Simulation summary

compound  space group  case  functional  remark  result  measured
hafnium titanium germanide HfTi2Ge  #63  (131) face  r²SCAN  -  E_vac − EF 4.30 eV  -
Co-Ir compound Co13Ir2  #2  P_{i} defect  r²SCAN  -  binding energy (BE) of one additional P atom -1.30 eV; relaxation volume Ω_rel of an interstitial phosphorus atom 11.2 Å³; change in total cell magnetisation on addition of one phosphorus atom -2.17 μB  -
Hf-Pt-Al compound Hf6PtAl2  #189  (11-20) face  r²SCAN  -  γ_surf 2.12 J m⁻²  -
sulvanite-type Cu3TaSe4  P-43m  -  r²SCAN  -  bulk modulus B 38 GPa  -
ZrSbSe  #71  Vac_{Zr}[0] defect, Zr-rich chemical potentials  r²SCAN+rVV10  -  energy of formation 4.67 eV  -
PSe2  #5  -  optB86b-vdW  -  volume 25.1 Å^3/atom  -
sodium thallium telluride NaTlTe  #129  -  HSE  -  calculated Eg^dir 1.77 eV; bandgap calculated with spin–orbit coupling (SOC) 1.45 eV  -
Y-Hf-Ir compound YHf3Ir2  #26  -  r²SCAN  -  ΔHf -0.81 eV per atom  -
cadmium zinc selenide CdZnSe2  #115  -  r²SCAN+rVV10  no self-trapped carrier was found  self-trapping energy for holes 0.00 eV  -
Cu5FeO8  F-43m  -  r²SCAN+U  -  calculated Eg^dir 0.35 eV  -
mercury cadmium tin antimonide HgCdSn2Sb4  #82  -  r²SCAN+rVV10  -  volume 34.4 Å^3/atom  -
Nb6FeRh  Pm-3  neutral Rh vacancy  r²SCAN+rVV10  -  vacancy-induced change in total magnetic moment 0.00 μB  -
Ca-Au compound Ca2Au3  #71  (011) face  r²SCAN  -  γ_surf 0.77 J m⁻²  -
hafnium nickel germanide HfNi3Ge2  #12  (40-1) face  r²SCAN  -  γ_surf 1.75 J m⁻²  -
Zr3CP  #63  -  r²SCAN  -  total magnetic moment per atom 0.00 μB/atom  -
vanadium indium gallium carbide V4InGaC2  #187  -  r²SCAN  -  total magnetic moment per atom 0.00 μB/atom  -
Sc-Cu-Ga compound Sc2CuGa8  #123  (001) face  r²SCAN  -  γ_surf 1.06 J m⁻²  -
As2Te2Se  #166  -  optB86b-vdW  -  energy of exfoliation 24.8 meV/Å²; IP of the freestanding monolayer 5.037 eV; areal magnetization of an isolated monolayer 0 μB per nm²; calculated minimum vertical gap of the isolated monolayer minus its band gap 0.14 eV; calculated Eg(monolayer) − Eg(bulk) 0.42 eV  -
M'-type lutetium tantalate  -  -  a fit to the RPA's screening (on r²SCAN's bands)  -  inverse screening length 1.48 Å⁻¹  -
AgMn6As7O24  P21/m  neutral O vacancy  r²SCAN+U  -  vacancy-induced change in total magnetic moment 0.00 μB  -
La2Ga3Sn3  Pmmm  -  r²SCAN  -  calculated E_gap 0.00 eV  -
Dy-Ho-Ir compound Dy2Ho2Ir3  #166  H_{i} defect  r²SCAN  4f moments left out  binding energy (BE) of one additional H atom 0.55 eV; relaxation volume Ω_rel of an interstitial hydrogen atom 3.4 Å³; change in total cell magnetisation on addition of one hydrogen atom 0.00 μB  -
rubidium strontium iodide Rb4SrI6  #167  (11-20) face  r²SCAN+rVV10  -  γ_surf 0.17 J m⁻²  -
strontium cadmium iridium oxide Sr2CdIrO6  #14  -  r²SCAN  -  total magnetic moment per atom 0.00 μB/atom  -
Fe4MnSiB2  #140  -  r²SCAN  -  maximum local moment m_max 2.59 μB; μ0M 1.63 T; magnitude of the spin polarisation of the Fermi-level density of states 18 %; energy gain of the FM state over the most stable alternative spin configuration 53 meV per magnetic atom  Fe4MnSiB2 (alloy, tetragonal Cr5B3 type, I4/mcm): saturation moment per atom = 1.065 μB (5 K, SQUID magnetometry)
barium strontium lead oxide BaSrPb2O6  #26  -  r²SCAN  -  volume 15.3 Å^3/atom  -
CaGe2B2O8  #62  -  the study of doping limits (r²SCAN, against HSE06's band edges)  -  n-type Fermi-level limit below EC 1.72 eV; E_pin(p-type) − E_VBM 1.72 eV  -
titanium iridium nitride Ti3IrN  #74  (031) face  r²SCAN  -  γ_surf 2.47 J m⁻²  -
NiIn31S32  Cm  -  r²SCAN  the magnetic order is undecided  maximum local moment m_max 1.21 μB; μ0M 0.01 T; energy gain of the FM state over the most stable alternative spin configuration 0.0 meV per magnetic atom  -
YB2C2(112) slab  #127  -  r²SCAN  -  γ_surf 1.88 J m⁻²  -
YWN2  P63/mmc  -  r²SCAN  -  bulk modulus B 255 GPa  -
Zn4Te2SeS  #121  -  HSE06+D3  -  ΔHf -0.67 eV per atom  -